r²SCAN+rVV10 gives Hg4ZnS4Se (R3m) (remark: doubtful: the gap is so narrow that the bands may be crossed or inverted) a calculated smallest direct gap of 0.051 eV.
HSE06 predicts that MgAg₂SiSe₄ (I4̄2m) (+3% strain along [001], no Poisson relaxation) has a calculated smallest direct gap of 1.771 eV, an energy relative to the unstrained cell of 4.605 meV/atom and a uniaxial stress, positive in tension of 1.902 GPa.
r²SCANh gives TiSi₄C₅ (I4̄) (biaxially strained by +1.2% in the (001) plane) a calculated smallest direct gap of 2.875 eV.
evGW0@r²SCAN predicts that Ge3Si (R3m) (-1% biaxial strain in the (0001) plane) has a calculated smallest direct gap of 1.435 eV.
HSE06 predicts that AgAlO2 (Pna21) (-3.6% biaxial strain in the (001) plane, other dimensions held) has a calculated smallest direct gap of 2.711 eV.
HSE12s gives Ge4SSeTe2 (R3m) (-1.5% biaxial strain in the (0001) plane) a calculated smallest direct gap of 0.919 eV, an energy relative to the unstrained cell of 3.469 meV/atom and a mean in-plane stress, positive in tension of -1.498 GPa.
Measurements on unstrained SnO2 (rutile, P42/mnm) find a band gap of 3.5 eV. HSE06 gives tin dioxide (Pbca) (+1.5% biaxial strain in (001), no Poisson relaxation) a calculated smallest direct gap of 2.253 eV, an energy relative to the unstrained cell of 2.414 meV/atom and a mean in-plane stress, positive in tension of -0.135 GPa.
HSE06 predicts that CaPbTi₂O₆ (Pmm2) has a calculated smallest direct gap of 4.190 eV.
mTASK predicts that BaLaF₅ (C2/c) has a calculated smallest direct gap of 8.850 eV.
HSE06+D3(BJ) predicts that In4Se3S (R3m) (+1% biaxial strain in the (0001) plane) has a calculated smallest direct gap of 1.054 eV, an energy relative to the unstrained cell of 1.574 meV/atom and a mean in-plane stress, positive in tension of 0.901 GPa.
In experiments on BaSbO3 (breathing-distorted cubic perovskite, Fm-3m), the smallest direct gap is 2.54 eV (powder, 300 K, diffuse reflectance spectroscopy). MS2 predicts that BaSbO₃ (R3̄) has a calculated smallest direct gap of 2.019 eV.
HSE06 gives Ga4P3As (P3m1) (-0.5% biaxial strain in the (11-20) plane) a calculated smallest direct gap of 1.783 eV.
As measured, Mg0.5Zn0.5O (alloy, P63mc) has a band gap of 4.5 eV (film). PBEsol+D3 predicts that ordered Mg₀.₅Zn₀.₅O (P6₃mc) has a calculated smallest direct gap of 1.611 eV.
TASK gives LiTlRuH₆ (P312) a calculated smallest direct gap of 1.793 eV.
HSE06 gives Pb₄CdSTe₄ (R3̄m) (biaxially strained by -1.6% in the (0001) plane) a calculated smallest direct gap of 1.137 eV, an energy relative to the unstrained cell of 3.577 meV/atom and a mean in-plane stress, positive in tension of -1.156 GPa.
HSE06 predicts that Cd₂PAt (I4̄2d) has a calculated smallest direct gap of 1.481 eV.
HSE06 gives AlBAs₂ (R3m) (-2% [11̄00] uniaxial strain) a calculated smallest direct gap of 1.357 eV, an energy relative to the unstrained cell of 3.825 meV/atom and a uniaxial stress, positive in tension of -3.378 GPa.
HSE06+D3(BJ) predicts that As₂SSe₂ (R3̄m) (biaxially strained by -0.75% in the (0001) plane) has a calculated smallest direct gap of 0.808 eV.
r2SCAN predicts that LaGaOTe₂ (Pca2₁) has a calculated smallest direct gap of 0.940 eV.
HSE06 gives Cu4Zr2Se3S3 (Cm) (-1.5% biaxial strain in the (001) plane) a calculated smallest direct gap of 1.324 eV.
HSE06 gives scheelite strontium tungstate a calculated smallest direct gap of 5.483 eV.
LDA (VWN) predicts that cubic perovskite CsHgF₃ (biaxially strained by -3.6% in the (111) plane) has a calculated smallest direct gap of 2.477 eV.
HSE06 gives Na₂GeBr₂Cl₂ (Cmmm) (+2% [010] uniaxial strain) a calculated smallest direct gap of 3.874 eV.
HSE06 predicts that zinc peroxide (Pa3̄) has a calculated smallest direct gap of 4.601 eV.